Calculated properties

elemental sulfur in P3_221, no. 154, point defect Bi_S, 1 in 27
functional: r2SCAN
remark: doubtful: it includes the strain energy of another functional's geometry
substitution energy: 0.28 eV

ordered WS1.5Se0.5 in Pm, no. 6, ultrathin sheet, 2 layers
functional: PBE+D3(BJ)
remark: doubtful
electron affinity: 3.84 eV

tetragonal strontium titanium trioxide in I4/mcm, no. 140
functional: PBEsol
volume: 11.8 Å³/atom
measured: volume = 11.84 Å³/atom (diffraction)

In4Te2SeS in Cm, sheet, 1 layer
functional: r2SCAN+D3(BJ)
cleavage energy: 0.25 J/m2

rhombohedral elemental bismuth in R-3m, no. 166, (0001) surface, 15.5 Å film
functional: r2SCAN+D3(BJ)
work function: 4.18 eV
measured: Bi (A7, R-3m): work function = 4.28 eV (thermionic)

zinc blende cadmium(II) selenide
functional: bond-order (force field)
Poisson's ratio (Hill average): 0.342
longitudinal speed of sound in a polycrystal: 3.662 km/s
transverse speed of sound in a polycrystal: 1.793 km/s
elastic Debye temperature: 198.4 K
measured: CdSe (P63mc): Poisson's ratio = 0.38 (polycrystal, 295 K, from pulse-echo speeds of sound), longitudinal speed of sound = 3.63 km/s, transverse speed of sound = 1.54 km/s (single crystal, 300 K, piezoelectrically active shear mode), Debye temperature = 181 K

MgO6SnSrZr in I-4, no. 82
functional: PBE
remark: doubtful: it includes the strain energy of another functional's geometry
energy of mixing from Sr2SnZrO6 and Mg2SnZrO6 in the I4/m structure: -17.66 meV/atom

AlBN2 in R3m, no. 160, neutral point defect V_N (next to 1 Al and 3 B), 28-atom cell, from the pure elements
functional: PBE
defect formation energy: 3.87 eV

B2 iron monoaluminide, (110) surface, 8.1 Å film
functional: PBE+rVV10L
work function: 4.62 eV

Al3As2P in I-4m2, no. 119
functional: r2SCAN+D3(BJ)
remark: doubtful: it includes the strain energy of another functional's geometry
energy of formation: -0.64 eV/atom

ordered BiSbS1.5Te1.5 in Cm, no. 8, ultrathin sheet, 2 layers
functional: PBE+D3(BJ)
cleavage energy: 0.39 J/m2

triiron tetraoxide in Fd-3m, no. 227, point defect Ni_Fe (4-fold site), 1 in 12
functional: PBEsol
remark: not the ground state
substitution energy: 0.41 eV